Simulation summary

We ran r2SCAN meta-GGA on Al₇Ga in Fm3̄m and found that its volume per atom is 16 A^3/atom.
When BeGePAs in R3m is calculated with GGA-PBEsol, the volume per atom is 18 A^3/atom.
When B₈N₄As₃P in R3m is calculated with SevenNet-0 (machine-learned potential) (remark: doubtful: it relaxed to a cell whose proportions differ from the given one's by over 8%), the volume per atom is 9 A^3/atom.
When TiWRu₂ in P4/mmm is calculated with PET-OMat-S (machine-learned potential), the volume per atom is 15 A^3/atom.
When NbOBrI in C2 is calculated with PBE+D3(BJ), the volume per atom is 25 A^3/atom.
When Si2CGe in Pmn21 is calculated with SevenNet-0 (machine-learned potential), the volume per atom is 16 A^3/atom.
We ran r2SCAN meta-GGA on SnSiO4 in C2221 and found that its volume per atom is 16 A^3/atom.
When In₂AlGaMg₂O₈ in Pm is calculated with GGA-PBE, the volume per atom is 12 A^3/atom.
We ran PBE+D3 on In₃AsSb₂ in Imm2 and found that its volume per atom is 34 A^3/atom.
When SnSi₂C₃ in Imm2 is calculated with PET-MAD-S 1.6 (machine-learned potential), the volume per atom is 12 A^3/atom.
We ran GGA-PBEsol on Hg2SSe in P3m1 and found that its volume per atom is 27 A^3/atom.
When Na₂PtAs₂ in Cmcm is calculated with PET-OMat-S (machine-learned potential), the volume per atom is 23 A^3/atom.
We ran r2SCAN+D3(BJ) on tellurium (Te) in C2 and found that its volume per atom is 34 A^3/atom. In experiments on Te (P3121), the volume is 34.00 Å³/atom (diffraction).
When cubic perovskite cesium magnesium fluoride is calculated with PET-MAD-S 1.6 (machine-learned potential), the volume per atom is 15 A^3/atom.
When Bi₂Te₂Se in P2/m is calculated with RPBE+D3, the volume per atom is 34 A^3/atom.
When In4SnPb3 in I-42m is calculated with GGA-PBEsol, the volume per atom is 28 A^3/atom.